formula; symmetry; functional; remark; formation energy from the elements [eV per atom]; measured
Ca4PdO6; #167; r²SCAN; -; -2.6; -
Hg2TeS; #166; PET-MAD-S 1.6 (machine-learned potential); -; 0.0; -
SnGe; #194; LDA; doubtful: it includes the strain energy of another functional's geometry; 0.2; -
PbSnSSe; #25; PET-OMat-S (machine-learned potential); -; -0.5; -
tantalum carbide; #160; MS2; doubtful: it includes the strain energy of another functional's geometry; 0.4; TaC (phase not stated): formation enthalpy = -144.1 kJ/mol (single crystal, 298.15 K, extrapolated to x = 1 from TaC_x data, oxygen bomb calorimetry)
In2PBr; R3m; PBE+D3(BJ); -; -0.2; -
InGaAsP; #25; PET-OMAD-S (machine-learned potential); -; -0.3; -
CdZnV2O7; #5; GGA-PBE; doubtful: it includes the strain energy of another functional's geometry; -2.0; -
ScIn2GaO6; #146; MACE-MPA-0 (machine-learned potential); -; -2.2; -
zirconium germanate; #125; SCAN; doubtful: it includes the strain energy of another functional's geometry; -2.8; -
Sr2HfTiO6; #123; SevenNet-l3i5+D3(BJ) (machine-learned potential); -; -3.3; -
LiBiSe2; #166; GGA-PBEsol; -; -0.7; -
Mg3GeO4; #8; rev-vdW-DF2; -; -2.4; -
SrCaHf2O6; #121; r²SCAN; -; -3.6; -
PtNiAl; #156; PET-OMat-S (machine-learned potential); -; -0.5; -
SnTeO4; Pnma; MACE-MPA-0 (machine-learned potential); -; -1.1; -
LaRu3Pb2; P6/mmm; SevenNet-l3i5 (machine-learned potential); -; 0.2; -
HfMn2; P63/mmc; GGA-PBEsol; -; -0.3; formation enthalpy = -61 kJ/mol (give or take 0.021, by direct synthesis calorimetry)
Ce2ZrO6; P-3m1; SevenNet-l3i5 (machine-learned potential); -; -3.4; -
C40 niobium disilicide; -; GGA-PBE; -; -0.6; formation enthalpy = -32.1 kcal/mol (298 K)
HfMoO4; P4/mmm; r²SCAN; "not the ground state; doubtful: it includes the strain energy of another functional's geometry"; -2.9; -
FePt2Pd; #123; LDA; "not the ground state; doubtful: it includes the strain energy of another functional's geometry"; -0.1; -
hexagonal Laves phase Mn2Co3Ge; #194; GGA-PBE; -; 0.0; -
Nd3Pr5CoAl3; P63mc; GGA-PBE; -; -0.2; -